First-principles data

[DFT (r2SCAN)] BaCaAg4Ge4 (P4/mmm), 1 + 1 superlattice: mean atomic volume = 22 Å^3/atom
[DFT (r2SCAN)] SrCaVO3 (No. 10), m/n superlattice, m = 1, n = 1 (remark: not the ground state): mean atomic volume = 13 Å^3/atom
[MACE-MPA-0 (machine-learned potential)] CrTi2HfN4 (No. 8): mean atomic volume = 10 Å^3/atom
[DFT (PBEsol)] CaLaCu2Ge4 (No. 38): mean atomic volume = 19 Å^3/atom
[MS-B86bl] rocksalt YN: mean atomic volume = 15 Å^3/atom [experiment: volume = 14.50 Å³/atom (diffraction)]
[rMS-RPBEl] rocksalt ZrC (No. 225): mean atomic volume = 13 Å^3/atom [experiment: volume = 12.98 Å³/atom (298 K, diffraction)]
[SevenNet-l3i5 (machine-learned potential)] Mg4La6GaSn (No. 65), m/n superlattice, m = 1, n = 1: mean atomic volume = 31 Å^3/atom
[r²SCAN+rVV10] SrLaRh (No. 63): mean atomic volume = 32 Å^3/atom
[PET-MAD-S 1.6 (machine-learned potential)] Ag2ScInS4 (No. 82), m/n superlattice, m = 1, n = 1: mean atomic volume = 24 Å^3/atom
[MACE-MPA-0 (machine-learned potential)] BaCuSi2 (No. 63): mean atomic volume = 21 Å^3/atom
[TM] Pt2Mg3Ag3 (R-3m), 1 + 1 superlattice: mean atomic volume = 16 Å^3/atom
[DFT (LDA)] Sn2ZnCdTe4 (P3m1), 1 + 1 superlattice: mean atomic volume = 33 Å^3/atom